First-principles data

HgZnS2 (space group No. 31) by LDA → volume 21.3 Å³/atom
LuScV2O8 (space group No. 119) by AM05 → volume 12.3 Å³/atom
KNa2VO4 (space group No. 121) by vdW-DF3-opt2 → volume 15.0 Å³/atom
Fe2MnPd (space group No. 65) by MS0 (remark: not the ground state; doubtful) → volume 13.4 Å³/atom
MgMoSe4 (space group No. 13) by vdW-DF2 → volume 25.8 Å³/atom
2H-BaNiO3 (space group No. 194), -1.5% biaxial strain in the (10-10) plane by r2SCAN → volume 12.9 Å³/atom; vs measured: unstrained BaNiO3 (P63/mmc): volume = 13.20 Å³/atom (diffraction)
Nb3Hg (space group No. 223) by r2SCAN → volume 18.4 Å³/atom
Sn3Ge8Si (space group P3m1) by PET-MAD-S 1.6 (machine-learned potential) → volume 25.7 Å³/atom
ReVB2 (space group Amm2) by AM05 → volume 9.3 Å³/atom
Li2CdTiO4 (space group No. 82) by r2SCAN+D3(BJ) → volume 12.0 Å³/atom
YScSi (space group No. 129) by vdW-DF-cx → volume 22.2 Å³/atom
PbSn3Se2S2 (space group Cmmm) by LAK → volume 28.4 Å³/atom
Mg2ZnO3 (space group No. 71), +0.8% uniaxial strain along [001] by PET-OMat-S (machine-learned potential) → volume 9.9 Å³/atom
Zn2Sn2SSe2Te (space group Pmm2) by r2SCAN → volume 23.5 Å³/atom
HgZn4Te3S2 (space group No. 1) by PBEsol → volume 25.1 Å³/atom
LuSi2NbO8 (space group I-4m2) by LDA → volume 10.6 Å³/atom
SrCu3S2O2 (space group Amm2) by WC (remark: doubtful: it relaxed to a cell whose proportions differ from the given one's by over 8%) → volume 16.9 Å³/atom
TaAs2 (space group No. 2) by PET-MAD-S 1.6 (machine-learned potential) → volume 18.1 Å³/atom
Bi4P2S3 (space group No. 164) by LDA → volume 24.2 Å³/atom
InGa3AlSb5 (space group No. 44) by PET-OMat-S (machine-learned potential) → volume 31.3 Å³/atom
MoCu3 (space group No. 59) by r2SCAN → volume 12.6 Å³/atom
LaAuO3 (space group No. 11) by r2SCAN → volume 15.8 Å³/atom; vs measured: LaAuO3 (Pbcm): volume = 15.02 Å³/atom (diffraction)
InGa3P3As (space group Amm2), -1% uniaxial strain along [001] by MACE-MPA-0+D3(BJ) (machine-learned potential) → volume 22.2 Å³/atom
NaPd3B (space group No. 191) by PET-OMAD-S (machine-learned potential) → volume 14.5 Å³/atom